At the PBE0@PBE level, rhombohedral AlGaIn2O6 [R3, rhombohedral] shows a computed energy gap of 4.11 eV. Experimentally, HInO2 (Pmn21) has an optical gap of 3.7 eV (at an unstated temperature, by diffuse reflectance, on a powder). At the GGA-PBE level, orthorhombic HInO2 [Pmn2_1, orthorhombic] (under an applied pressure of 10 GPa) shows a computed energy gap of 2.23 eV. At the GGA-PBEsol level, monoclinic AlGa6InN8 [Pm, monoclinic] (biaxial ε_∥ = +1%, (010) plane) shows a computed energy gap of 1.30 eV. At the WC level, rhombohedral BiKTe2 [R-3m, rhombohedral] (biaxial ε_∥ = +1.6%, (0001) plane) shows a computed energy gap of 0.90 eV. According to mBJ, elpasolite GaKCs2F6 has a computed energy gap of 8.96 eV. At the LDA level, rhombohedral ScKSTe [R3m, rhombohedral] (+1.5% [11-20] uniaxial strain) shows a computed energy gap of 0.64 eV. According to HSE06@PBE, anti-Ruddlesden–Popper Ca4As2O has a computed energy gap of 2.09 eV. According to TPSS, orthorhombic SnCuAg2 [Pmm2, orthorhombic] (uniaxial [001] strain of +1%, laterally clamped) has a computed energy gap of 0.00 eV. In experiments on ZnS (F-43m), the band gap is 3.54 eV (β, 300 K). According to LDA+U, cubic ZnS has a computed energy gap of 2.30 eV. At the PBE0@PBE level, monoclinic Ga6RbCs [Cm, monoclinic] (applied [010]–[100] shear of +1.8%) (remark: doubtful: the k-points may have missed a band edge, or a crossing of bands) shows a computed energy gap of 1.09 eV. At the PBE0@PBE level, trigonal AuAg3I4 [P3m1, trigonal] shows a computed energy gap of 2.59 eV. According to HSE, orthorhombic Al2Ga2SbPAs2 [Aem2, orthorhombic] (biaxial ε_∥ = -3%, (010) plane) has a computed energy gap of 1.10 eV. At the HSE level, La3LuO6 [Pm] shows a computed energy gap of 5.28 eV. According to PBE0@PBE, orthorhombic MgCaF4 [Cmc2_1, orthorhombic] has a computed energy gap of 9.62 eV. At the HSE06@PBE level, rhombohedral Cd2SSe [R3m, rhombohedral] (biaxial ε_∥ = +2%, (0001) plane) shows a computed energy gap of 1.54 eV. At the HSE06@PBE level, monoclinic SnHfO4 [P2_1/c, monoclinic] (uniaxial [001] strain of +3%, laterally clamped) shows a computed energy gap of 4.07 eV. As measured, SnCs2Cl6 (Fm-3m) has an optical gap of 4.39 eV (powder, UV-vis absorption edge). At the r²SCAN level, vacancy-ordered double perovskite SnCs2Cl6 [Fm-3m, cubic] shows a computed energy gap of 3.19 eV. At the LDA level, orthorhombic W3Ge2Si4 [Fmm2, orthorhombic] shows a computed energy gap of 0.00 eV. At the GW (G0W0@PBEsol) level, hexagonal Ga2SeS [P6_3mc, hexagonal] (+2% [1-100] uniaxial strain) shows a computed energy gap of 1.90 eV. According to GGA-PBEsol, tetragonal Sc2PBr [P4/mmm, tetragonal] has a computed energy gap of 0.00 eV. According to PW91, an ultrathin sheet of GaBi2SbTe6 has a computed energy gap of 0.34 eV. According to SCAN, orthorhombic Al3Sb2P [Cmc2_1, orthorhombic] has a computed energy gap of 1.54 eV. According to HSEsol, Mg3ZnO4 [R-3m] has a computed energy gap of 5.07 eV. At the GGA-PBE level, tetragonal PbRuSrBaO6 [I-4, tetragonal] shows a computed energy gap of 0.00 eV.